Calculated properties

Q: What does PET-OMAD-S+D3(BJ) (machine-learned potential) give for ZrSnS3Se (P3m1) (at 3 GPa)?
A: The V/N is 20.3 Å^3/atom.

Q: What does GGA-PBEsol give for Ni2GeSi (Pmn21, No. 31) (uniaxial [001] strain of +1.5%)?
A: The V/N is 12.5 Å^3/atom.

Q: What does LDA give for Si4C3Ge (Pmm2, No. 25) (P = 8 GPa)?
A: The V/N is 12.2 Å^3/atom.

Q: What does GGA-PBEsol give for MgZn4O5 (R3m, No. 160)?
A: The V/N is 11.8 Å^3/atom.

Q: What does GGA-PBE give for InGa2Al3As6 (P31m, No. 157)?
A: The V/N is 24.5 Å^3/atom.

In experiments on Bi2O2Se (I4/mmm), the volume is 18.49 Å³/atom (diffraction).
Task: estimate the r²SCAN result for Bi2O2Se (I4/mmm).
Answer: V/N 18.6 Å^3/atom

Q: What does GGA-PBEsol give for Hg4P (R-3m)?
A: The V/N is 21.5 Å^3/atom.

Task: estimate the SevenNet-0 (machine-learned potential) result for MnZrO3 (R-3, No. 148).
Answer: V/N 12.8 Å^3/atom

Experiment gives SiC (24-layer polytype, R3m) a volume of 10.37 Å³/atom (diffraction).
Q: What does SevenNet-0 (machine-learned potential) give for SiC (Imm2)?
A: The V/N is 10.6 Å^3/atom.

Task: estimate the rSCAN result for Zr3Cu2Zn (Fd-3m, No. 227).
Answer: V/N 17.3 Å^3/atom

Task: estimate the PET-OMAD-S (machine-learned potential) result for La-123 (La-123) (under biaxial strain of +3% in the (001) plane).
Answer: V/N 14.0 Å^3/atom

Experimentally, MgLu (Pm-3m) has a volume of 25.33 Å³/atom (diffraction).
Task: estimate the MACE-MPA-0 (machine-learned potential) result for CsCl-type MgLu.
Answer: V/N 26.0 Å^3/atom

Task: estimate the GGA-PBE result for Cd2HgS3 (P3m1, No. 156).
Answer: V/N 26.3 Å^3/atom

Q: What does PET-MAD-S 1.6 (machine-learned potential) give for Sc2InAl2N5 (R-3m, No. 166) (under biaxial strain of +3% in the (0001) plane)?
A: The V/N is 10.8 Å^3/atom.

Task: estimate the GGA-PBE result for MnPtGe (P63/mmc) (spins ferromagnetic).
Answer: V/N 15.2 Å^3/atom

Task: estimate the MACE-MPA-0 (machine-learned potential) result for HfZrVN3 (Imm2, No. 44).
Answer: V/N 11.2 Å^3/atom

Q: What does LDA+U give for CaZnC2O6 (R-3)?
A: The V/N is 10.2 Å^3/atom.

Q: What does SevenNet-0 (machine-learned potential) give for Ti3GeO8 (Cm, No. 8)?
A: The V/N is 11.6 Å^3/atom.

Q: What does GGA-PBE give for SnSi3Ge4 (Amm2, No. 38) (under biaxial strain of -3% in the (010) plane)?
A: The V/N is 22.8 Å^3/atom.

In experiments on unstrained HfO2 (P21/c), the volume is 11.53 Å³/atom (diffraction).
Q: What does PET-MAD-S 1.6 (machine-learned potential) give for monoclinic hafnium oxide (uniaxial [010] strain of +1.6%)?
A: The V/N is 11.6 Å^3/atom.

Q: What does CHGNet 0.3.0 (machine-learned potential) give for Ru5Pt3Ag2 (Cmmm, No. 65) (uniaxial [100] strain of +1.5%)?
A: The V/N is 15.4 Å^3/atom.

Q: What does GGA-PBE give for β-platinum dioxide (Pnnm, No. 58)?
A: The V/N is 11.1 Å^3/atom.

In experiments on Pd (Fm-3m), the volume is 14.71 Å³/atom (diffraction).
Task: estimate the revTPSS result for face-centered cubic palladium.
Answer: V/N 14.6 Å^3/atom

Measurements on unstrained Cu2HgSnSe4 (I-42m) find a volume of 24.25 Å³/atom (diffraction).
Task: estimate the r²SCAN result for stannite Cu2HgSnSe4 (I-42m) (+3% uniaxial strain along [001]).
Answer: V/N 24.9 Å^3/atom

Q: What does GGA-PBEsol give for GeSi4 (R3m, No. 160) (under biaxial strain of +1% in the (10-10) plane)?
A: The V/N is 20.8 Å^3/atom.

Q: What does GGA-PBEsol give for HfZr3N4 (R-3m) (-1.5% uniaxial strain along [0001])?
A: The V/N is 11.6 Å^3/atom.

Q: What does LDA give for PtInAl (F-43m, No. 216) (under biaxial strain of +2.4% in the (001) plane)?
A: The V/N is 19.6 Å^3/atom.

Task: estimate the r²SCAN result for Cs2LiSbI6 (Fm-3m, No. 225).
Answer: V/N 43.3 Å^3/atom

Task: estimate the LDA result for Pb2MgSeTe2 (P3m1, No. 156) (P = 3 GPa).
Answer: V/N 27.0 Å^3/atom

Task: estimate the r2SCAN+D3(BJ)-ATM result for Sn3Ge3As8 (R-3m, No. 166) (P = 0.5 GPa).
Answer: V/N 24.0 Å^3/atom

Task: estimate the CHGNet 0.3.0 (machine-learned potential) result for Sn2STe (P4/mmm, No. 123).
Answer: V/N 28.6 Å^3/atom

In the lab, unstrained InN (P63mc) shows a volume of 15.39 Å³/atom (diffraction).
Task: estimate the MACE-MPA-0 (machine-learned potential) result for wurtzite indium nitride (P63mc, No. 186) (under biaxial strain of +3% in the (0001) plane).
Answer: V/N 16.8 Å^3/atom